Computed values

Formula  Space group  System  Method  Volume [Å^3/atom]  expt.
purple plague (AuAl2)  Fm-3m  at 12 GPa  MS2  16.7  AuAl2 (Fm-3m) at ambient pressure: volume = 18.00 Å³/atom (diffraction)